Simulation summary

PBE gives Co8Zn5B4 (space group Cmmm) a largest on-site spin moment of 0.000 μB.
PBE predicts that CeCrAsS (space group P4/nmm) has a largest on-site spin moment of 2.931 μB.
PBEsol predicts that LiMn4O8 (space group R-3m) (-1% [0001] uniaxial strain) has a largest on-site spin moment of 2.314 μB, an E_strain of 0.111 meV atom⁻¹ and a uniaxial stress σ (positive in tension) of -0.369 GPa.
LDA gives Cs2AgCrCl6 (space group P-3m1) (-2% [11-20] uniaxial strain) a largest on-site spin moment of 3.050 μB, an E_strain of 1.254 meV atom⁻¹ and a uniaxial stress σ (positive in tension) of -0.814 GPa.
PBE+U predicts that YCuMn3O8 (space group P3m1) has a largest on-site spin moment of 3.280 μB.
rVV10 predicts that a 2D sheet of MnCl2 (manganese(II) chloride) (in the CoCl2 lattice) has a largest on-site spin moment of 4.430 μB.
HSEsol predicts that TaVO4 (space group Pmn21) (in the TaNbO4 lattice) has a largest on-site spin moment of 1.502 μB.
PBE0 predicts that MgMnTe2 (space group P3m1) (remark: not the ground state) has a largest on-site spin moment of 4.492 μB.
PBEsol gives juangodoyite (Na2CuC2O6) a largest on-site spin moment of 0.573 μB.
r2SCAN gives HfVO4 (space group P21212) a largest on-site spin moment of 1.078 μB.
PBE+U predicts that Ba2GdSbO6 (space group Fm-3m) has a largest on-site spin moment of 6.830 μB.
PBEsol gives MnTiO3 (manganese titanate) (space group R3c) (-2.25% biaxial strain parallel to (0001), zero out-of-plane strain) a largest on-site spin moment of 3.908 μB, an E_strain of 15.13 meV atom⁻¹ and a mean biaxial stress (tension positive) of -9.986 GPa. When unstrained MnTiO3 (R3c) is measured, the ordered moment is 3.9 μB (for Mn, at 2 K, by neutron diffraction).
PBEsol predicts that GdAlO3 (space group P3m1) has a largest on-site spin moment of 6.990 μB. Measurements on GdAlO3 (Pnma) find an ordered moment of 6.1 μB (for Gd, below 0.83 of the Néel temperature, neutron diffraction).
LDA predicts that VBrCl (space group Cm) (under an applied pressure of 2 GPa) has a largest on-site spin moment of 2.295 μB.
PBE gives MnS (space group P63/mmc) a largest on-site spin moment of 3.936 μB. When MnS (α, Fm-3m) is measured, the ordered moment is 5 μB (for Mn, low temperature, neutron diffraction).
WC predicts that LiPrTl2 (space group R-3m) has a largest on-site spin moment of 2.247 μB.